First-principles data

Formula; Space group; Case; Theory; Remark; Result; experiment
FePdB2; I-4m2, tetragonal; -; PET-OMat-S (machine-learned potential); -; bulk modulus 218 GPa; -
H2ZnO2; -; 2D form, biaxially strained in plane by +0.5%; HSE06; -; calculated smallest direct gap 3.925 eV; -
MgCu4Sn; F-43m; -1% uniaxial strain along [110]; PBEsol; -; "density of states within about 0.2 eV of the Fermi level 0.151 states/eV per atom; energy relative to the unstrained cell 0.835 meV/atom; uniaxial stress, positive in tension -1.755 GPa"; -
fcc cobalt; -; -; r2SCAN; -; "density of states at the Fermi level 0.621 states/eV per atom; mean Fermi velocity 5.580 10⁵ m/s; spin polarisation near the Fermi level -59.03 %; shear modulus (Hill average) 106.9 GPa; Young's modulus (Hill average) 273.8 GPa; elastic constant C11 281.9 GPa"; "Young's modulus = 199.7 GPa (β (fcc), 298 K), C11 = 225 GPa (298 K); Co (P63/mmc): shear modulus = 80 GPa (298 K)"
altaite (lead telluride); -; (111) in-plane biaxial strain of +1.6%; HSE06; -; calculated band gap 0.80 eV; unstrained PbTe (rock salt, Fm-3m): band gap = 0.19 eV (4 K, earlier experiment)
ScIn2GaO6; R3; -; SevenNet-l3i5 (machine-learned potential); -; lowest optical phonon at the zone centre (negative if imaginary) 135.3 cm⁻¹; -
TiSe2 (titanium diselenide); -; 2D form, biaxially strained in plane by +1%; PBEsol; -; work function 5.39 eV; -
CuNi; P4/mmm, tetragonal; -; PET-OMat-S (machine-learned potential); -; volume 11.2 Å³ per atom; -
Ge2Ga2Te5; P-3m1, trigonal; -; LDA; -; density of states within about 0.2 eV of the Fermi level 0.385 states/eV per atom; -
AuSn8Sb; C222, orthorhombic; -; BLYP; doubtful: it relaxed to a cell whose proportions differ from the given one's by over 8%; volume 31.2 Å³ per atom; -
AgCrP2Se6; -; 2D form, +3.6% in-plane uniaxial strain perpendicular to the shortest lattice vector; HSE06; -; net magnetic moment 0.30 μB per atom; -
PtZnO2; P4/nmm, tetragonal; (001) in-plane biaxial strain of -2.25%; rev-vdW-DF2; -; mean in-plane stress, positive in tension -12.35 GPa; -
Mg2Sn2STe3; Pmmm, orthorhombic; -; PBEsol; -; volume 26.7 Å³ per atom; -
Mg2AuIn; Pmm2; +1% biaxial strain in the (010) plane; PBE; doubtful; energy relative to the unstrained cell 0.858 meV/atom; -
w-boron nitride; P63mc, hexagonal; +2.4% biaxial (0001) strain at constant perpendicular cell length; HSE06; -; calculated band gap 6.79 eV; unstrained BN (hexagonal, P63/mmc): band gap = 6.4 eV (approximate)
AlGaP2; P3m1; at 6 GPa; MACE-MPA-0 (machine-learned potential); -; volume 19.7 Å³ per atom; -
Zr2TaMoC4; C2/m, monoclinic; (100) in-plane biaxial strain of +3%; r2SCAN; -; volume 12.3 Å³ per atom; -
CaPb3I8; -; 2D form, biaxially strained in plane by +0.75%; PBE+D3(BJ); -; calculated smallest direct gap 3.080 eV; -
LiAsWO6; Imma, orthorhombic; -; PET-MAD-S 1.6+D3(BJ) (machine-learned potential); -; bulk modulus 139 GPa; -
NdOI; P4/nmm, tetragonal; -; MACE-MPA-0 (machine-learned potential); -; volume 26.7 Å³ per atom; -
Hf2MoCN2; P-3m1, trigonal; -; LDA; -; density of states within about 0.2 eV of the Fermi level 0.381 states/eV per atom; -
PbZnSSe; R3m, rhombohedral; -; PET-MAD-S 1.6 (machine-learned potential); -; volume 28.3 Å³ per atom; -
CaMg2Bi2; P-3m1; -; PBEsol+D3(BJ)-ATM; -; volume 28.2 Å³ per atom; volume = 29.76 Å³/atom (diffraction)
ScBi2GaO6; R3, rhombohedral; -; PBE; -; volume 13.4 Å³ per atom; -